Simulation summary

Within r2SCAN, the (01-11) surface of HfTa2C2 [P-3m1] is found to have a WF of 3.9 eV.

trigonal Mg2GeSeBrCl3 [P3m1, No. 156] was studied in r2SCAN, where its density equals 3.11 g/cm3, its formation energy with respect to competing phases equals 27 meV/atom and its cohesion energy equals 3.45 eV atom⁻¹.

Sc4Se5 [I4/m] was studied in r2SCAN, where its volume per atom equals 22 Å^3/atom.

Within HSE06, trigonal SrCaCdF6 [P-3m1, No. 164] is found to have a calculated min. direct gap of 6.50 eV and a calculated band-gap energy (incl. SOC) of 6.00 eV.

LiHf2N3 [Immm] was studied in r2SCAN, where its volume per atom equals 11 Å^3/atom.

tetragonal PbMn2Ti3O12 [P-421m, No. 113] was studied in r2SCAN+U, where its maximum on-site magnetic moment equals 2.61 Bohr magnetons, its magnetization equals 0.00 T and its energy of the lowest non-ferromagnetic order relative to the ferromagnetic state equals -0.9 meV per magnetic atom.

Within r2SCAN, trigonal Co2NiSi6 [P-3m1, No. 164] is found to have a density of 5.05 g/cm3, a formation energy with respect to competing phases of 1 meV/atom, a cohesion energy of 5.10 eV atom⁻¹ and a density of states at the Fermi energy of 0.22 per eV per atom.

hexagonal HfCo2 [P6/mmm, No. 191] (non-spin-polarized) was studied in r2SCAN+rVV10, where its volume per atom equals 14 Å^3/atom. Measurements on HfCo2 (Fd-3m) find a volume of 13.68 Å³/atom (diffraction).

tetragonal Ta4Pd [I4/mmm, No. 139] was studied in r2SCAN, where its formation enthalpy equals -0.1 eV atom⁻¹.

triclinic ZnIn3Al3SnN8 [P1, No. 1] was studied in G0W0 with spin-orbit coupling, where its calculated band gap Eg equals 2.5 eV.

K7La5H2O10 [R-3m] was studied in HSE06, where its calculated band gap Eg equals 4.7 eV.

A sodium atom occupying a calcium lattice site in cubic K3Ca12Bi4Se3I3Br6 [Pm-3n, No. 223] was studied in the study of a defect (r2SCAN, against HSE06's band edges, with one trapped carrier's self-interaction removed), where its defect formation energy for a midgap Fermi level, minimized over the allowed atomic chemical potentials equals 0.34 eV.

tetragonal NiGa4 [I4/mmm, No. 139] was studied in r2SCAN, where its net spin moment equals 0.0 μB/atom.

orthorhombic Al3SbTe3 [C2221, No. 20] was studied in r2SCAN+rVV10, where its net spin moment equals 0.0 μB/atom.

Within r2SCAN, Sr3Pd4H12 [P4/mmm] is found to have a B0 of 84 GPa.

Within r2SCAN, rhombohedral Na3CuSe2 [R-3c, No. 167] is found to have a density of 3.23 g/cm3, a formation energy with respect to competing phases of 29 meV/atom and a cohesion energy of 3.01 eV atom⁻¹.

orthorhombic Mg2TaBO6 [Pnma, No. 62] was studied in r2SCAN, where its density equals 5.63 g/cm3, its formation energy with respect to competing phases equals 2 meV/atom and its cohesion energy equals 6.46 eV atom⁻¹.

triclinic ordered ZnIn0.75Ga0.25AsTe [P1, No. 1] was studied in r2SCAN+rVV10, where its formation enthalpy equals -0.4 eV atom⁻¹.

orthorhombic CsSnBr3 [Pnma, No. 62] was studied in r2SCAN+rVV10, where its shear modulus equals 8 GPa and its tensile modulus equals 21 GPa.

hexagonal Sc4SiON2 [P63/mmc, No. 194] was studied in r2SCAN, where its volume per atom equals 13 Å^3/atom.

Within r2SCAN, a (100)-oriented cubic Cs2NaYH6 surface [Fm-3m, No. 225] is found to have a specific surface energy of 0.3 J m-2.

Within LDA, Ru3Sn [Cmcm] is found to have a shear modulus of 110 GPa and a tensile modulus of 288 GPa.

rhombohedral GaHfOSe2 [R3m, No. 160] was studied in r2SCAN, where its net spin moment equals 0.0 μB/atom.

a (130)-oriented orthorhombic Pa3O surface [Immm, No. 71] was studied in r2SCAN, where its specific surface energy equals 1.6 J m-2.

rhombohedral MgSc2Te4 [R-3m, No. 166] was studied in G0W0 with spin-orbit coupling, where its calculated band gap Eg equals 1.7 eV.

monoclinic BaSr2Ca2Si2N6 [C2/c, No. 15] was studied in r2SCAN, where its formation enthalpy equals -1.3 eV atom⁻¹.

trigonal ordered Ta0.8Nb0.2C [P-3m1, No. 164] was studied in r2SCAN, where its shear modulus equals 223 GPa and its tensile modulus equals 547 GPa.

Within r2SCAN+rVV10, a (100)-oriented orthorhombic ordered Mg1.5Zn0.5NF surface [Imm2, No. 44] is found to have a specific surface energy of 0.9 J m-2.

Within HSE06, CaGd2Al4SiO12 [I41/acd] is found to have a calculated min. direct gap of 6.39 eV.

Within r2SCAN+rVV10, a (0001)-oriented hexagonal Pb2Sc5Ti2N6 surface [P63/mmc, No. 194] is found to have a WF of 4.7 eV.

Within HSE06+D3, CuZn2GaTe4 [I-42m] is found to have a net spin moment of 0.0 μB/atom.

Within r2SCAN+rVV10, monoclinic HfTa2O3(PO4)2F2 [Pc, No. 7] is found to have a density of 5.13 g/cm3, a formation energy with respect to competing phases of 21 meV/atom and a cohesion energy of 6.61 eV atom⁻¹.